DFT results

| crystal | symmetry | case | theory | remark | result | measured |
|---|---|---|---|---|---|---|
| MnZnS<sub>2</sub> | Cm | +1% biaxial strain in the (001) plane | hybrid DFT (HSE06) | - | maximum site-projected spin moment 4.221 μ_B | - |
| SnCN<sub>2</sub> | Ima2 | - | DFT-PBEsol | - | crystal density 6.291 g/cc; mean nearest-neighbor separation 1.684 Å; lattice constant a 5.430 Å; unit cell dimension b 7.274 Å; c-axis lattice parameter 4.243 Å; ⟨d⟩ from the C site to its 4 NNs 1.612 Å | - |
| Al2PAs | P3m1 | - | DFT-PBEsol | - | mean atomic volume 22 Å³/atom | - |
| yavapaiite-type BaSnP<sub>2</sub>O<sub>8</sub> | - | -4.5% uniaxial strain along [010], other dimensions held | hybrid DFT (HSE06) | - | calculated minimum direct band gap 5.906 eV | unstrained BaSnP2O8 (C2/m): optical gap = 3.65 eV (UV absorption edge, UV-Vis absorption) |
| TaVS5 | I4mm | - | PET-MAD-S 1.6 (machine-learned potential) | - | mean atomic volume 32 Å³/atom | - |
| K<sub>2</sub>PtC<sub>2</sub> | P-3m1 | - | DFT-PBE | doubtful | static ε<sub>r</sub> 14 | - |
| ScTaH<sub>2</sub> | Pmmm | -1.5% biaxial strain in the (001) plane | PET-OMat-S (machine-learned potential) | - | mean atomic volume 11 Å³/atom | - |
| ScAlN<sub>2</sub> | P3m1 | - | DFT-PBE | - | mean atomic volume 13 Å³/atom | - |
| In<sub>2</sub>Ga<sub>2</sub>AlN<sub>5</sub> | R-3m | - | MACE-MPA-0 (machine-learned potential) | - | formation energy per atom -0.1 eV/atom | - |
| TiPt<sub>3</sub>SSe<sub>7</sub> | Pm | - | r2SCAN+D3(BJ)-ATM | doubtful: it relaxed to a cell whose proportions differ from the given one's by over 8% | formation energy per atom -0.6 eV/atom | - |
| lanthanum aluminate | P3m1 | - | SevenNet-0+D3(BJ) (machine-learned potential) | - | formation energy per atom -2.9 eV/atom | La2Al2O6 (R-3c): formation enthalpy = -3588 kJ/mol, or -3.7185 eV/atom (298 K) |
| Ga<sub>3</sub>AlN<sub>4</sub> | P3m1 | -1% uniaxial strain along [0001] | GFN1-xTB (tight binding) | - | E(ε) − E(0) 0.701 meV per atom; σ (uniaxial, tension positive) -1.764 GPa | - |
| InScZnO4 | R3m | -0.8% biaxial strain in the (11-20) plane | DFT-PBEsol | - | E(ε) − E(0) 1.144 meV per atom; mean in-plane stress (negative in compression) -1.610 GPa | - |
| fcc Ir | Fm-3m | - | PW91 | - | K<sub>0</sub> 345 GPa | bulk modulus = 339 GPa (fcc, high-pressure powder XRD) |
| CaAl<sub>2</sub>HfO<sub>6</sub> | Imm2 | at 6 GPa | DFT-PBEsol | - | mean atomic volume 10 Å³/atom | - |
| frankdicksonite (barium fluoride) | - | - | B3LYP | - | calculated minimum direct band gap 9.199 eV | smallest direct gap = 11.0 eV (far-UV reflectance) |